DFT results

| Compound | Space group | System | Functional | Result | lab value |
|---|---|---|---|---|---|
| nantokite (CuCl) | - | - | DFT-PBEsol | volume 18.7 Å³ per atom | volume = 19.90 Å³/atom (diffraction) |
| Pd$_{3}$Bi$_{2}$CuSn$_{2}$ | Pmm2 | - | DFT-PBEsol | crystallographic density D$_{x}$ 10.43 g cm⁻³; average nearest-neighbor distance ⟨d$_{NN}$⟩ 2.694 Å; cell parameter a 4.045 Å; b-axis lattice constant 6.833 Å; cell length c 5.980 Å; mean distance d$_{avg}$ of the 12 nearest atoms from the Bi site 3.236 Å | - |
| In2NSb | Pmn21 | - | DFT-PBE | volume 23.3 Å³ per atom | - |
| NaYAsBr | R3m | +1% (0001) biaxial strain | DFT-HSE06 | calculated bandgap energy 2.80 eV | - |